DFT results

Crystal & Symmetry & System & Functional & Remark & Result & lab value \\
\hline
monoclinic Zn2HfO4 & C2/m & Ga_{Zn} defect, 1 of 10 replaced & DFT-HSE06 & - & theoretical largest spacing between adjacent energy levels near the Fermi level 4.272 eV; theoretical energy gap between occupied and unoccupied states 0.000 eV & - \\
CaY2O4 & Cmcm & Bi substituting for Y, 1 in 8 & DFT-HSE06 & - & theoretical largest spacing between adjacent energy levels near the Fermi level 3.679 eV; theoretical energy gap between occupied and unoccupied states 3.679 eV & - \\
Ge3Si & Cmcm & Ga substituting for Ge (next to 4 Ge), 1 in 24 & DFT-r2SCAN & - & theoretical largest spacing between adjacent energy levels near the Fermi level 0.333 eV; theoretical energy gap between occupied and unoccupied states 0.000 eV & - \\
tetragonal WO3 & P-421m & In_{W} defect, 1 of 8 replaced & DD-RSH-CAM & doubtful & theoretical largest spacing between adjacent energy levels near the Fermi level 2.284 eV & undoped WO3 (P21/c): band gap 2.7 eV \\
tetragonal LiLa2AuO2Se2 & P-4m2 & Se_{Au}^{0} defect, supercell size: 32 atoms & DFT-r2SCAN & doubtful: the cells may differ in a second way, such as a distortion that only some of them made, so their differences needn't come from the stated change & theoretical largest spacing between adjacent energy levels near the Fermi level 1.631 eV; theoretical energy gap between occupied and unoccupied states 0.518 eV & - \\
orthorhombic HfSn2GeO8 & Cmmm & V_{Sn}^{0} defect, supercell size: 24 atoms & DFT-r2SCAN & doubtful & theoretical largest spacing between adjacent energy levels near the Fermi level 1.335 eV & - \\
Bi2Si3O9 & P63/m & Pt substituting for Si, 1 in 6 & r2SCAN+rVV10 & doubtful & theoretical largest spacing between adjacent energy levels near the Fermi level 1.448 eV & - \\
orthorhombic InGa2N3 & Pmn21 & Cd_{In} defect, 1 of 4 replaced & RS-DDH & doubtful: the k-mesh, or the interpolation on it, may be too coarse & theoretical largest spacing between adjacent energy levels near the Fermi level 0.624 eV; net spin magnetic moment per cell 0.500 μ_B; highest spin moment of any atom 0.164 μ_B & - \\
orthorhombic Ga6AlP4As3 & Imm2 & Sn_{Ga} defect (site 6 of 6), 1 of 12 replaced & DFT-HSE06 & - & theoretical largest spacing between adjacent energy levels near the Fermi level 1.449 eV; theoretical energy gap between occupied and unoccupied states 0.000 eV & - \\
orthorhombic Cd4HgSSe4 & Imm2 & V_{Se}^{0} defect (site 3 of 4), supercell size: 30 atoms & DFT-HSE06 & - & theoretical largest spacing between adjacent energy levels near the Fermi level 1.575 eV; theoretical energy gap between occupied and unoccupied states 1.575 eV & - \\
ThNF & R-3m & - & DFT-HSE06 & - & theoretical largest spacing between adjacent energy levels near the Fermi level 3.272 eV; theoretical energy gap between occupied and unoccupied states 3.272 eV & band gap 3.0 eV (approximate experimental value) \\
GaAl5P6 & P-4m2 & Zn substituting for Al (site 3 of 3), 1 in 20 & DFT-HSE06 & - & theoretical largest spacing between adjacent energy levels near the Fermi level 1.998 eV; theoretical energy gap between occupied and unoccupied states 0.000 eV & - \\
monoclinic AlAsSe3 & C2/m & - & GW (G0W0 from r2SCAN) & - & theoretical largest spacing between adjacent energy levels near the Fermi level 1.838 eV; theoretical energy gap between occupied and unoccupied states 1.838 eV & - \\
Cu2GaAlO4 & Imm2 & Hg substituting for Cu (site 2 of 3), 1 in 8 & DFT-HSE06 & - & theoretical largest spacing between adjacent energy levels near the Fermi level 0.925 eV; theoretical energy gap between occupied and unoccupied states 0.767 eV; net spin magnetic moment per cell 1 μ_B; highest spin moment of any atom 0.182 μ_B & undoped CuAl0.5Ga0.5O2 (alloy, R-3m): band gap 2.84 eV (optical absorption) \\
monoclinic Ca3V2O8 & C2/m & Ti_{V} defect, 1 of 8 replaced & WC & - & theoretical largest spacing between adjacent energy levels near the Fermi level 3.186 eV; theoretical energy gap between occupied and unoccupied states 0.332 eV & undoped Ca3V2O8 (R3c): optical gap 3.55 eV (powder, UV-vis diffuse reflectance onset) \\
alpha-P3N5 & C2/c & - & optB88-vdW & - & theoretical largest spacing between adjacent energy levels near the Fermi level 3.707 eV; theoretical energy gap between occupied and unoccupied states 3.707 eV & P3N5 (amorphous): optical gap 5.1 eV (film, approximate value) \\
orthorhombic InGaB2P4 & Amm2 & Hf_{In} defect, 1 of 4 replaced & DFT-r2SCAN & - & theoretical largest spacing between adjacent energy levels near the Fermi level 0.441 eV; theoretical energy gap between occupied and unoccupied states 0.000 eV & - \\
SiO2 & C2 & Sb substituting for Si (site 4 of 4), 12.5% Sb & DD-RSH-CAM & doubtful & theoretical largest spacing between adjacent energy levels near the Fermi level 5.525 eV & undoped SiO2 (amorphous, fused silica): band gap 9.0 eV (298 K) \\
LiOH & P4/nmm & neutral H vacancy, 24-atom cell & DFT (LDA) & doubtful & theoretical largest spacing between adjacent energy levels near the Fermi level 3.651 eV & - \\
HgZn3Te4 & Pmm2 & Bi substituting for Zn (site 1 of 2), 1 in 12 & DFT-PBEsol & - & theoretical largest spacing between adjacent energy levels near the Fermi level 0.690 eV; theoretical energy gap between occupied and unoccupied states 0.000 eV & - \\
hexagonal ZnSe & - & - & DD-r2SCANH & - & theoretical largest spacing between adjacent energy levels near the Fermi level 2.974 eV; theoretical energy gap between occupied and unoccupied states 2.974 eV & band gap 2.8 eV (wurtzite, 0 K, direct) \\
monoclinic Rb2KTlI4 & P2/m & - & DFT-HSE06 & - & theoretical largest spacing between adjacent energy levels near the Fermi level 4.271 eV; theoretical energy gap between occupied and unoccupied states 4.271 eV & - \\
monoclinic ZnN6 & C2 & Si_{N} defect (site 6 of 8), 1 of 48 replaced & DFT-HSE06 & - & theoretical largest spacing between adjacent energy levels near the Fermi level 2.248 eV; theoretical energy gap between occupied and unoccupied states 2.248 eV; net spin magnetic moment per cell 1 μ_B; highest spin moment of any atom 0.262 μ_B & - \\
tetragonal Ge4Si & I41/amd & V_{Si}^{0} defect, supercell size: 50 atoms & B3LYP & - & theoretical largest spacing between adjacent energy levels near the Fermi level 0.433 eV; highest spin moment of any atom 0.102 μ_B & undoped Ge0.8Si0.2 (alloy, Fd-3m): band gap 0.86 eV (single crystal) \\